As measured, PbBr2 (Pnma) has a band gap of 4.23 eV (from exciton spectrum). According to GW (G0W0@PBE), lead bromide (PbBr2) [Cmce] (remark: doubtful: a label or description may not fit the structure that was computed) has a computed smallest direct gap of 3.736 eV.
At the GGA-PBEsol level, TiWN [P3m1] shows a lattice constant a of 2.981 Å, a lattice constant c of 4.656 Å, a density of 11.39 g/cm³ and a mean distance to the nearest neighbour of 2.075 Å.
According to PET-MAD-S 1.6+D3(BJ) (machine-learned potential), HfZr3O8 [Pmm2] (-1.6% biaxial strain in the (100) plane) has an energy relative to the unstrained cell of 5.750 meV/atom and a mean in-plane stress, positive in tension of -5.354 GPa.
As measured, ThAs2 (P4/nmm) has a = 4.086, c = 8.575 Å (Cu2Sb type). At the r²SCAN level, ThAs2 [P4/nmm] shows a density of 8.721 g/cm³, a mean distance to the nearest neighbour of 2.959 Å, a lattice constant a of 4.106 Å, a lattice constant c of 8.624 Å and a mean distance from the As site to its first shell of neighbours of 3.027 Å.
At the rSCAN level, N3NbTaTi [P-62c] shows a computed band gap of 0.00 eV.
In experiments on unstrained Si3N4 (amorphous), the band gap is 5.0 eV (approximate value). According to GFN1-xTB (tight binding), willemite-II Si3N4 [I-43d] (-1% biaxial strain in the (111) plane) has a computed band gap of 4.84 eV.
As measured, K3Sb (cubic, Fm-3m) has a band gap of 1.4 eV (p-type photocathode). At the HSE06@PBE level, cubic potassium antimonide (at 2 GPa) shows a computed band gap of 2.26 eV.
Measurements on unstrained Sb2SeTe2 (R-3m) find a volume of 30.32 Å³/atom (302 K, diffraction). At the r²SCAN+D3(BJ) level, tetradymite-type Sb2SeTe2 (+1.6% biaxial strain in the (0001) plane) shows a volume of 31.3 Å³/atom.
According to LAK, Sr2NbSnO6 [P4/mmm] has a density of states within about 0.2 eV of the Fermi level of 0.328 states/eV per atom.
According to GGA-PBE, Mn7Nb2Ti3 [P-3m1] has a magnetic moment of 0.00 μB/atom.
According to PET-OMat-S (machine-learned potential), Cr2P [I41/amd] has a lowest optical phonon at the zone centre (negative if imaginary) of -213.7 cm⁻¹.
At the GW (G0W0@PBE) level, C3Si [P-4m2] (+1.5% biaxial strain in the (001) plane) shows a computed smallest direct gap of 2.673 eV.